TiPd$_{2}$Sn in I4/mmm, no. 139 | DFT (PBEsol) | formation energy: -0.65 eV per atom
V$_{5}$Ir in Cmmm, no. 65 | hybrid DFT (HSE06) (remark: without LO-TO splitting) | highest zone-center phonon frequency: 355 cm⁻¹
Pt$_{3}$IrSi$_{2}$ in P$\bar{4}$m2, no. 115 | DFT (r2SCAN) (remark: without LO-TO splitting) | highest zone-center phonon frequency: 432 cm⁻¹
HfW2C2 in Immm | DFT (r2SCAN) | density: 14.76 g/cm³ | mean distance to the nearest neighbour: 2.151 Å | lattice constant a: 3.113 Å | lattice constant b: 4.247 Å | lattice constant c: 9.706 Å | mean distance from the Hf site to its 4 nearest neighbours: 2.246 Å
PdAg$_{5}$ in Cmmm, no. 65, (100) biaxial strain, ε = +1.6% | PET-MAD-S 1.6 (machine-learned potential) | volume: 17.1 Å³ per atom
ZrRuCu$_{2}$ in P4/mmm, no. 123 | AM05 | volume: 14.1 Å³ per atom
In$_{6}$AlSb$_{7}$ in I$\bar{4}$m2, no. 119 | hybrid DFT (HSE06) | calculated smallest direct gap: 0.527 eV
Fe$_{2}$Ga$_{2}$Ge in C2/m, no. 12 | DFT (r2SCAN) (remark: not the ground state) | net magnetic moment: 0.86 μB per atom
Mg$_{4}$SiGeO$_{8}$ in F$\bar{4}$3m, no. 216 | DFT-LDA (remark: doubtful: it includes the strain energy of another functional's geometry) | formation energy: -2.96 eV per atom
Ba2Cd2Au4ZnAg in C222 | hybrid DFT (HSE06) | volume: 25.2 Å³ per atom
Na2PtSe2 in Cmc21, -1.2% uniaxial strain along [010] | DFT (r2SCAN) | lowest optical phonon at the zone centre (negative if imaginary): 21.85 cm⁻¹
Nb$_{2}$VMo in F$\bar{4}$3m, no. 216 | PET-OMAD-S (machine-learned potential) | volume: 15.8 Å³ per atom
Co$_{2}$Fe$_{3}$ in C2/m, no. 12, +2.4% biaxial strain in (001), no Poisson relaxation | PET-OMat-S (machine-learned potential) | lowest optical phonon at the zone centre (negative if imaginary): 142.1 cm⁻¹
B19 TiAu | optB86b-vdW | density of states within about 0.2 eV of the Fermi level: 0.925 states/eV per atom | mean Fermi velocity: 2.925 10⁵ m/s | spin polarisation near the Fermi level: 15.53 % | largest spin moment on one atom: 0.675 μB [expt.: ordered moment = 0.15 μB (for Ti, at 2 K, by neutron diffraction, on a polycrystal)]
AlBP$_{2}$ in P3m1, no. 156, +1.5% [1$\bar{1}$00] uniaxial strain, lateral dimensions fixed | MS1 | calculated smallest direct gap: 1.787 eV
CsSbTe2 in R3m | DFT (PBEsol) | formation energy: -0.51 eV per atom
Cd$_{4}$Zn$_{2}$S$_{3}$Se$_{3}$ in P3m1, no. 156 | DFT (r2SCAN) | hole mass (harmonic mean over directions): 0.420 m_e | shear modulus (Hill average): 18.75 GPa | Young's modulus (Hill average): 50.83 GPa | elastic constant C11: 81.92 GPa | elastic constant C12: 46.33 GPa
LaPdMnGe2 in I-4m2, +2% biaxial strain in the (110) plane | DFT-LDA | net magnetic moment: 0.75 μB per atom
CsScCdF$_{6}$ in P312, no. 149 | optB88-vdW | volume: 19.3 Å³ per atom
Y$_{2}$ZnIn in P4/mmm, no. 123 | HISS | elastic Debye temperature: 298.5 K
RhNi2Sn in P4/mmm | DFT (PBEsol) | bulk modulus: 201 GPa
In$_{2}$SSe$_{2}$ in Cc, no. 9 | WC (remark: doubtful: it includes the strain energy of another functional's geometry) | formation energy: -0.49 eV per atom
AuCaC2 in Amm2, No. 38, same cell size and shape as CaNiC2 | HSE03 | density of states within about 0.2 eV of the Fermi level: 0.151 states/eV per atom | mean Fermi velocity: 7.074 10⁵ m/s
MgZn3Se3Te in P3m1 | DFT (PBEsol) | volume: 24.7 Å³ per atom